SevenNet-0 (machine-learned potential) gives ordered Hf$_{0.6}$Zr$_{0.4}$O$_2$ (R$\bar{3}$m) (P = 8 GPa) a volume of 10.7 Å³ per atom.
PET-OMAD-S (machine-learned potential) predicts that ordered In$_{0.5}$Ga$_{0.5}$As (P3m1) has a volume of 25.5 Å³ per atom.
PBEsol predicts that Ti2NiCu (P4/mmm) has a volume of 13.5 Å³ per atom.
MACE-MPA-0 (machine-learned potential) gives SnGe5N8 (R-3m) a volume of 10.8 Å³ per atom.
Experiment gives SnO2 (P42/mnm) a volume of 11.92 Å³/atom (diffraction). r2SCAN gives columbite-type tin dioxide a volume of 11.9 Å³ per atom.
PET-OMAD-S (machine-learned potential) gives GaScO3 (R3c) (-1.6% uniaxial strain along [11-20]) a volume of 10.5 Å³ per atom.
In the lab, Ag (Fm-3m) shows a volume of 17.05 Å³/atom (293 K, diffraction). SCC-DFTB (tight binding) gives silver (Im$\bar{3}$m) a volume of 19.3 Å³ per atom.
PBEsol predicts that W$_3$MoGeSi$_7$ (Cm) has a volume of 13.6 Å³ per atom.
PBE predicts that HoFe3Ge2 (P6/mmm) has a volume of 15.1 Å³ per atom.
PBEsol predicts that ordered In0.25Ga0.25Al0.5N (Pm) (+0.75% biaxial strain in the (010) plane) has a volume of 12.0 Å³ per atom.
In experiments on Cu2ZnGeSe4 (I-42m), the volume is 21.73 Å³/atom (diffraction). PBE predicts that stannite Cu2ZnGeSe4 (I-42m) has a volume of 22.6 Å³ per atom.
PET-OMat-S (machine-learned potential) gives CuAl$_5$ (Pmmn) (P = 4.5 GPa) a volume of 14.9 Å³ per atom.
PET-MAD-S 1.6 (machine-learned potential) gives ZrWC$_2$ (Pmm2) a volume of 11.9 Å³ per atom.
optB88-vdW predicts that LaRhGe$_3$ (I4mm) ((110) in-plane biaxial strain of +3%) has a volume of 21.7 Å³ per atom.
PBE predicts that ordered Zn$_{0.75}$Cd$_{0.25}$F$_2$ (Pm$\bar{3}$m) has a volume of 11.7 Å³ per atom.
PBE gives PtPdSi$_2$ (Pmc2$_1$) (+0.75% uniaxial strain parallel to [010]) a volume of 15.2 Å³ per atom.